Calculated properties

Q: What does revPBE+D3(BJ) give for Pb on the Bi site (site 1 of 3) in tsumoite (bismuth monotelluride) (1 in 18) (remark: doubtful: it includes the strain energy of another functional's geometry)?
A: The substitution energy is -0.1 eV.

Q: What does MACE-MPA-0+D3(BJ) (machine-learned potential) give for a two-dimensional (2D) nanosheet of ordered Mg0.5Cd0.5Cl2 (P2/c, no. 13) (1 layer)?
A: The formation energy is -1.6 eV per atom.

Q: What does LDA give for Si on the As site in niobium oxide arsenate (NbAsO5) (P4/nmm, no. 129) (1 in 4) (remark: doubtful: it includes the strain energy of another functional's geometry)?
A: The substitution energy is -3.6 eV.

Q: What does PBEsol+D3(BJ) give for Al on the Sn site in rutile tin dioxide (1 in 8) (remark: doubtful: it includes the strain energy of another functional's geometry)?
A: The substitution energy is -1.4 eV.

Task: estimate the r²SCAN result for the (001) facet of Ni-Fe compound NiFe (Pmma, no. 51) (8.6 Å film).
Answer: net magnetic moment 1.9 μB per atom

Task: estimate the PBEsol result for a two-dimensional (2D) nanosheet of PbO-type iron telluride (1 layer).
Answer: work function 4.3 eV
As measured, FeTe (P4/nmm) has a work function of 4.43 eV (film, 10 layers, (001) face, UPS).

Q: What does PBE give for a neutral Sc antisite on the Pt site in Ca-Sc-Pt compound CaScPt4 (F-43m, no. 216) (24-atom cell)?
A: The density of states within about 0.4 eV of the Fermi level is 0.617 states/eV per atom.

Q: What does PET-OMat-S (machine-learned potential) give for the (10-10) facet of copper nickel telluride CuNiTe2 (P-3m1, no. 164) (7.2 Å film)?
A: The surface energy is 0.3 J/m².